Computed values

r2SCAN meta-GGA predicts that rock-salt MnTe [Fm-3m] (remark: not the ground state) has a mean atomic volume of 25.3 A^3/atom. In the lab, MnTe (Fm-3m) shows a volume of 26.73 Å³/atom (diffraction). DFT (PBEsol) gives Ruddlesden–Popper Ba₃Zr₂O₇ (remark: doubtful: it includes the strain energy of another functional's geometry) an E_form of -3.31 eV per atom. DFT (PBEsol) gives YSc5N6 [Pmmm] (-3% biaxial strain in the (001) plane) a mean atomic volume of 11.2 A^3/atom. PBE0@PBE gives InPO4 [Pnma] a calculated direct band gap of 5.806 eV. DFT (PBEsol) predicts that tetragonal chromium monoboride (-0.5% uniaxial strain along [100]) (remark: doubtful) has an average transverse strain of 0.118 %. rev-vdW-DF2 gives trigonal W₃MoS₂Se₆ [P3m1, No. 156] a mean atomic volume of 19.9 A^3/atom. DFT (PBEsol) predicts that tetragonal GeSi₅N₈ [I4̄, No. 82] (+4.5% biaxial strain in the (100) plane, other dimensions held) (remark: without LO-TO splitting) has a top zone-centre optical mode of 838 cm⁻¹. DFT (PBEsol) gives orthorhombic SiSn [Pmma, No. 51] a lattice parameter along the a axis of 4.170 angstrom, a lattice constant b of 4.245 angstrom, a c lattice constant of 6.017 angstrom, a density of 4.577 g cm⁻³, a mean nearest-neighbor separation of 2.510 angstrom and a minimum first-shell distance around Si of 2.430 angstrom. DFT (PBEsol) predicts that rhombohedral SnSiGe₂ [R3m, No. 160] (-2.4% uniaxial strain along [0001]) has a D(E) averaged from about 0.2 eV below to about 0.2 eV above EF of 0.068 states/eV per atom, a strain-induced change in total energy of 5.345 meV atom⁻¹ and a uniaxial normal stress (compression negative) of -2.967 GPa. r2SCAN meta-GGA gives rhombohedral LiMn₈O₁₃ [R3̄, No. 148] a calculated Eg sampled on the k-grid (possibly larger than the full-zone gap, set to 0 when less than 0.1 eV) of 0.00 eV. PW91 predicts that RbGaCuP2 [P-4m2] (remark: doubtful) has a D(E) averaged from about 0.2 eV below to about 0.2 eV above EF of 0.218 states/eV per atom. DFT (PBE) predicts that NaNbO3 [Amm2] (-1% uniaxial strain along [010]) has a calculated band gap of 1.95 eV. In the lab, unstrained NaNbO3 (Pbcm) shows a band gap of 3.4 eV (photoconductivity). DFT (PBEsol) predicts that tetragonal RhPt [P4/mmm, No. 123] (-0.8% biaxial strain in the (110) plane) has a strain perpendicular to the (110) plane of 0.888 %. vdW-DF-cx predicts that trigonal Ge₅Si₇ [P3m1, No. 156] (remark: doubtful: it includes the strain energy of another functional's geometry) has an E_form of 0.04 eV per atom. DFT (PBE) predicts that rhombohedral Sc₃In₂N₅ [R3̄m, No. 166] (+0.75% biaxial strain in the (0001) plane) has a lowest optical phonon frequency at Γ (imaginary shown as negative) of 78.38 cm⁻¹. PET-MAD-S 1.6 (machine-learned potential) predicts that rhombohedral AgNiAsCl [R3m, No. 160] (-1.5% biaxial strain in the (0001) plane) has a mean atomic volume of 17.7 A^3/atom.